CrPI in P$\bar{6}$m2 by rev-vdW-DF2 → unit-cell edge length a 3.663 Å, c-axis length 12.45 Å, density 4.820 g/cc, average nearest-neighbor distance ⟨d$_{NN}$⟩ 2.530 Å
HfO$_2$ in I4$_1$/amd, keeping the TiO$_2$ lattice by GW (G0W0@PBEsol) → theoretical electronic band gap 6.46 eV; vs experimental value: unstrained HfO2 (phase not stated): band gap 5.6 eV
FeCoB$_2$ in Pmn2$_1$ by r2SCAN+rVV10 (remark: doubtful: it includes the strain energy of another functional's geometry) → heat of formation -0.26 eV atom⁻¹
HfNbN$_2$ in P4/mmm by PET-OMAD-S (machine-learned potential) → heat of formation -1.56 eV atom⁻¹
Li$_3$TaO$_4$ in Pmn2$_1$, uniaxial [001] strain of -0.5% by PBE → theoretical electronic band gap 5.41 eV; vs experimental value: unstrained Li3TaO4 (alloy, Fm-3m): band gap 4.65 eV
In6GaSbAs6 in R3m by PET-OMat-S (machine-learned potential) → volume 29.7 Å3/atom
TiSiC$_2$ in P6$_3$mc by PET-OMat-S+D3(BJ) (machine-learned potential) (remark: without LO-TO splitting) → highest optical phonon frequency at Γ 792 1/cm
fcc Ta by revPBE → density of electronic states g(E) within roughly 0.2 eV on either side of the Fermi level 1.237 states/eV per atom, Fermi velocity averaged over the Fermi surface 5.440 10⁵ m/s
δ′-NbN in P63/mmc by PBE → lowest zone-centre optic mode frequency (negative when imaginary) 193.5 1/cm
Fe4CoMn in Pm by LDA (remark: doubtful: it includes the strain energy of another functional's geometry) → heat of formation 0.08 eV atom⁻¹
In2SeS in P63mc, at 1 GPa by PBE+D3(BJ) → unit-cell edge length a 3.925 Å, c-axis length 16.21 Å, density 5.232 g/cc, average nearest-neighbor distance ⟨d$_{NN}$⟩ 2.586 Å, shortest S–neighbor distance in the first coordination shell 2.542 Å, maximum first-shell bond length around sulfur 2.542 Å
Li$_2$S in Fm$\bar{3}$m, keeping the Li$_2$Se lattice by HSE06@PBE → theoretical electronic band gap 4.36 eV